DFT results

YTaN2O [Ima2] by r²SCAN => incompressibility 219 GPa
W2N3I3 [Pm] by rev-vdW-DF2 => theoretical band gap 0.0 eV
HfV2WO10 [P4], pressurized to 7.5 GPa by r²SCAN => mean atomic volume 12 Å³/atom
Ta5Nb [P-3m1], uniaxially strained by +1.5% along [0001] by GGA-PBEsol => mean atomic volume 18 Å³/atom
Au8Ag [I4/mmm] by GGA-PBEsol => DOS within ~0.2 eV of EF 0.269 states/eV per atom
Li2AgSb [Amm2] by GGA-PBEsol => mean atomic volume 24 Å³/atom; vs experiment: Li2AgSb (F-43m): volume = 17.83 Å³/atom (diffraction)
CsRb2ReO4 [I-4] by r²SCAN => mean atomic volume 22 Å³/atom
perovskite RbCaH3, (001)-plane biaxial strain: +0.8% by PET-OMat-S (machine-learned potential) => mean atomic volume 19 Å³/atom; vs experiment: unstrained RbCaH3 (Pm-3m): volume = 18.80 Å³/atom (diffraction)